Simulation summary

PBE predicts that Sr4SeS3 (space group Pm-3m) has an orientationally averaged effective hole mass (harmonic average) of 0.497 mₑ, a Voigt–Reuss–Hill shear modulus of 30.92 GPa, a modulus of elasticity (Hill average) of 75.95 GPa, a frequency of the highest optical mode at Γ in the computed cell of 193.5 1/cm, an alloy formation enthalpy from the Fm-3m parent compounds SrS and SrSe of 11.13 meV atom⁻¹ and a ν (Hill average) of 0.228. rigid-ion Morse (force field) gives the (100) surface of SnGeO4 (space group I-4m2) (film 5.9 angstroms in thickness) a surface energy per unit area of 1.64 J/m². PBEsol predicts that the (10-11) surface of HfFe6Ge6 (space group P6/mmm) (film 3.8 angstroms in thickness) (remark: not the ground state) has an average nearest-neighbor distance ⟨dNN⟩ of 2.371 Å, a film thickness measured between the outermost atomic centers of 4.465 Å and a minimum nearest-neighbour distance of 2.304 Å. PET-MAD-S 1.6+D3(BJ) (machine-learned potential) gives the neutral point defect V_Sb in GaSb (supercell of 32 atoms, under gallium-rich conditions) a formation energy E_f of 3.18 eV. rVV10 gives the (010) surface of Y2Sc3AlN6 (space group C2/m) (9.7 Å film) an E_vac − E_CBM of 2.48 eV. r2SCAN predicts that Ga2NAs (space group P3m1) has a lattice parameter a of 3.587 Å, a cell length c of 6.009 Å, a ρ of 5.665 g/cm³, an average nearest-neighbor distance ⟨dNN⟩ of 2.095 Å and a minimum nearest-neighbour distance of 1.955 Å. MEAM (force field) gives the (010) surface of CoAl6 (space group Immm) (film 9.4 angstroms in thickness) a surface energy per unit area of 1.04 J/m². PBEsol predicts that Sc3GaO6 (space group R3) has a ρ of 4.235 g/cm³, an average nearest-neighbor distance ⟨dNN⟩ of 1.992 Å, a lattice parameter a of 5.269 Å, a cell length c of 14.71 Å, a mean Ga–neighbor distance (3 nearest neighbors) of 1.920 Å and a mean Sc–neighbor distance (3 nearest neighbors) of 2.067 Å. PBE+D3(BJ) gives the point defect Bi_Se (site 1 of 4) in In2SeS (space group P3m1) (8.33% Bi-doped) (remark: doubtful: the moment doesn't fit the electron count, so bands are partly filled on this k-mesh) a calculated E_gap (HOMO-LUMO) of 0.000 eV. PET-MAD-S 1.6 (machine-learned potential) gives the (001) surface of TaNb2CN2 (space group Immm) (film 9.5 angstroms in thickness) a surface energy per unit area of 1.82 J/m². PBE0@PBE predicts that the (100) surface of GeSiO4 (space group P2_1) (film 4.4 angstroms in thickness) has a calculated band gap of 6.99 eV. PBE gives In5GaSb2As4 (space group Pm) an E_form of -0.20 eV atom⁻¹. HSE06@PBE predicts that a thin film exposing the (11-20) face of MgZnSe2 (≈10 Å thick, Se → O substitution at the outermost Se sites) has an E_vac − E_CBM of 3.34 eV. MACE-MPA-0 (machine-learned potential) gives ZrSiC2 (space group P6_3mc) an E_form of 0.05 eV atom⁻¹. r²SCAN+D3(BJ) gives the point defect Cl_Se in Ga2TeSe (space group R3m) (doped with 25% chlorine, biaxially strained by -1% in the ordered crystal's own (0001) plane) a calculated largest eigenvalue gap in the neighborhood of the Fermi level of 0.532 eV and a calculated E_gap (HOMO-LUMO) of 0.000 eV. In experiments on GaTe0.5Se0.5 (alloy, monoclinic, C2/m), the band gap is 1.8 eV (nanostructure, photoluminescence). SevenNet-0 (machine-learned potential) gives LaY3Sc4O12 (space group Pm) a mean atomic volume of 12.8 A^3/atom. HSE06 gives Cs2PtH3F3 (space group Fmm2) a calculated band gap of 3.92 eV. r2SCAN predicts that Sn2CSi9 (space group P3) (remark: doubtful: the gap is so narrow that the bands may be inverted) has an orientationally averaged effective hole mass (harmonic average) of 0.255 mₑ. LDA predicts that the (11-20) surface of Ni2Al5 (space group R-3m) (film 5.6 angstroms in thickness) (remark: doubtful) has a density of states within about 0.2 eV of the Fermi energy of 0.619 states/eV per atom. LDA predicts that CdHgTe2 (space group P-4m2) has a mean atomic volume of 32.9 A^3/atom. MACE-MPA-0 (machine-learned potential) gives HfCoNiSi2 (space group C2/m) a mean atomic volume of 13.6 A^3/atom. HSE06 gives the (010) surface of GeSc2SeTe3 (space group Imm2) (film 8.8 angstroms in thickness) an E_vac − E_CBM of 3.73 eV. PBEsol predicts that the (010) surface of CuAl3 (space group C2/m) (film 4.2 angstroms in thickness) has a surface energy per unit area of 1.26 J/m². rev-vdW-DF2 gives a 2D form of rhombohedral Sb2Se3 (3 ML) (remark: doubtful: the gap is so narrow that the bands may be crossed or inverted) a calculated minimum direct band gap of 0.179 eV. As measured, bulk Sb2Se3 (Pnma) has a smallest direct gap of 1.22 eV.